DFT results

At the r2SCAN level, monoclinic KAg2SbSe3S (Cm, monoclinic) (remark: doubtful: it relaxed to a cell whose proportions differ from the given one's by over 8%) shows a cell volume per atom of 28.1 A^3/atom.

At the r2SCAN level, B3Al2P2Sb3 (R3m) shows a cell volume per atom of 19.2 A^3/atom.

According to PET-MAD-S 1.6 (machine-learned potential), orthorhombic PdAg5 (Cmmm, orthorhombic) (+2.4% equibiaxial strain in (100)) has a cell volume per atom of 17.2 A^3/atom.

According to rev-vdW-DF2, trigonal HfSnS2Se2 (P-3m1, trigonal) (-1.5% equibiaxial strain in (0001)) has a cell volume per atom of 23.4 A^3/atom.

At the PET-OMAD-S (machine-learned potential) level, tetragonal WPt2Cu (P4/mmm, tetragonal) shows a cell volume per atom of 14.2 A^3/atom.

According to r2SCAN+rVV10, B2 CoAl has a cell volume per atom of 11.2 A^3/atom.

At the AM05 level, cubic MgY2Al (Fm-3m, cubic) shows a cell volume per atom of 24.4 A^3/atom.

At the optPBE-vdW level, tetragonal Y2Ga (I4/mmm, tetragonal) shows a cell volume per atom of 26.5 A^3/atom.

At the PET-MAD-S 1.6 (machine-learned potential) level, rhombohedral Ti3N (R-3c, rhombohedral) shows a cell volume per atom of 13.8 A^3/atom.

According to HSE06, monoclinic Rb2YScSe2S2 (P2/m, monoclinic) has a cell volume per atom of 27.6 A^3/atom.

At the PET-OMat-S (machine-learned potential) level, cubic Ba2ZrHfO6 (Fm-3m, cubic) shows a cell volume per atom of 15.0 A^3/atom.

According to r2SCAN+D4, hexagonal BI3 (P6_3/m, hexagonal) (at 4 GPa) has a cell volume per atom of 30.5 A^3/atom. As measured, BI3 (P63/m) at ambient pressure has a volume of 38.96 Å³/atom (diffraction).